1. Ge4 Hf1 Ni4 Zr2 (Immm), ε_[100] = +1%, uniaxial: PET-OMat-S (machine-learned potential) volume 15.2 Å³ per atom
2. Mg3LiAg2 (P4/mmm): DFT-HSE06 (remark: doubtful: it includes the strain energy of another functional's geometry) formation energy -0.19 eV per atom
3. MnZn (P4/mmm): DFT-r2SCAN density 7.004 g/cm³, mean distance to the nearest neighbour 2.691 Å, lattice constant a 2.794 Å, lattice constant c 3.653 Å, mean distance from the Zn site to its 12 nearest neighbours 2.725 Å
4. Ni2 Si2 U1 (I4/mmm): DFT-PBEsol volume 14.3 Å³ per atom [experimental value: volume 15.01 Å³/atom (diffraction)]
5. L10 CoPd: DFT (LDA) net magnetic moment 1.10 μB per atom [experimental value: CoPd (phase not stated): saturation moment per atom 1.16 μB]
6. C3 Nb1 Ti3 (Cmcm): DFT-r2SCAN bulk modulus 229 GPa
7. Co1 Mg1 Rh1 Zr1 (P-42m): DFT-r2SCAN bulk modulus 146 GPa
8. B6 Nb1 Zr2 (R-3m): PET-OMat-S (machine-learned potential) bulk modulus 247 GPa
9. Cs1 F2 Tl1 (Amm2): DFT-PBEsol lowest optical phonon at the zone centre (negative if imaginary) -70.57 cm⁻¹, mean electronic relative permittivity 3.148, long-wavelength refractive index (mean over directions) 1.774
10. Hf1 La2 O6 Pb1 (R3): SevenNet-0 (machine-learned potential) shear modulus (Hill average) 32.29 GPa, Young's modulus (Hill average) 86.50 GPa, elastic constant C11 176.3 GPa, elastic constant C12 109.2 GPa, elastic constant C13 62.13 GPa, elastic constant C33 83.59 GPa
11. WMo2S2Se2Te2 (P3m1): PET-OMat-S+D3(BJ) (machine-learned potential) volume 20.9 Å³ per atom
12. Al1 Pt5 (P4/mmm): DFT-PBEsol lattice constant a 2.783 Å, lattice constant c 11.40 Å, density 18.85 g/cm³, mean distance to the nearest neighbour 2.682 Å